DFT results

Formula; Symmetry; System; Theory; Remark; Result; experiment
H8TiN2F6; P-3m1; at 3 GPa; r²SCAN+D3(BJ); -; volume 7.5 Å³ per atom; H8TiN2F6 (P-3m1) at ambient pressure: volume 8.39 Å³/atom (diffraction)
YCoGa5; P4/mmm; -; HISS; -; volume 16.7 Å³ per atom; -
Ta2Ni12Si7; P-3; -; PBEsol; -; ΔHf -0.57 eV/atom; -
V3Pb; Cmcm; -; r2SCAN; -; "density of states within about 0.2 eV of the Fermi energy 0.755 states/eV per atom; Hill shear modulus 57.91 GPa; E_Hill 151.1 GPa; VRH Poisson's ratio 0.304; polycrystalline longitudinal sound velocity 4.687 km/s; transverse acoustic velocity vT in polycrystalline form 2.487 km/s"; -
Rb2SnPo2; Ibam; -; N12; -; theoretical minimum direct band gap 1.064 eV; -
hexagonal barium fluoride; -; at 4 GPa; TPSSh; -; theoretical bandgap 7.13 eV; BaF2 (Fm-3m) at ambient pressure: band gap 10.5 eV
La2Ir4GeSi3; P-4m2; -; PET-MAD-S 1.6 (machine-learned potential); -; volume 17.8 Å³ per atom; -
U2CoC2; I4/mmm; -; MGGAC; -; density of states within about 0.2 eV of the Fermi energy 1.241 states/eV per atom; -
W2MoS2Se2Te2; P3m1; (0001) in-plane biaxial strain of -3%; LDA; doubtful: the gap is so narrow that the bands may be crossed or inverted; theoretical bandgap 0.08 eV; -
C2Cl4N3P; Cmcm; at 2 GPa; rVV10; -; volume 17.3 Å³ per atom; -
NbV2Ge; Ama2; -; PBEsol; -; B0 192 GPa; -
ZnGa2SiO6; P-6m2; at 2 GPa; r²SCAN+D3(BJ); -; "lattice parameter a 3.121 Å; unit-cell edge length c 12.04 Å; ρ 5.380 g/cm3; avg. NN distance rNN 1.806 Å; shortest bond length from Zn to its first coordination sphere 1.802 Å; largest Zn–ligand distance in the first coordination shell 1.802 Å"; -